Simulation summary

Q: What does PBEsol give for BaCoRhGe2 (space group I-4m2)?
A: The atomic volume is 20 Å³/atom.

Q: What does PBEsol give for TaRu (space group P4/mmm)?
A: The atomic volume is 15 Å³/atom.
In experiments on it, the volume is 15.79 Å³/atom (diffraction).

Task: estimate the r²SCAN result for Sc₅ZrAu₄ (space group P4/mmm).
Answer: atomic volume 20 Å³/atom

Q: What does r²SCAN give for NbIrCuAl (space group F4̄3m)?
A: The atomic volume is 15 Å³/atom.

Task: estimate the PET-MAD-S 1.6 (machine-learned potential) result for Ga₆NP₃As₂ (space group Pm).
Answer: atomic volume 19 Å³/atom

Q: What does HSE06 give for SrNiSn₂ (space group P2₁/m)?
A: The atomic volume is 24 Å³/atom.

Task: estimate the PET-MAD-S 1.6 (machine-learned potential) result for Fr₈Pd₄SbAs₃ (space group Imm2).
Answer: atomic volume 37 Å³/atom

Q: What does PBEsol give for CuCoS2 (space group P21/m)?
A: The atomic volume is 16 Å³/atom.

Task: estimate the PET-OMat-S (machine-learned potential) result for Mn₃Ge (space group R3̄m).
Answer: atomic volume 12 Å³/atom

Q: What does r²SCAN give for RhCo₂Pt (space group I4̄m2)?
A: The atomic volume is 13 Å³/atom.

Q: What does r²SCAN give for SmScGe (space group I4/mmm)?
A: The atomic volume is 25 Å³/atom.

Q: What does PBEsol give for Zr₃PtN (space group Cmcm)?
A: The atomic volume is 17 Å³/atom.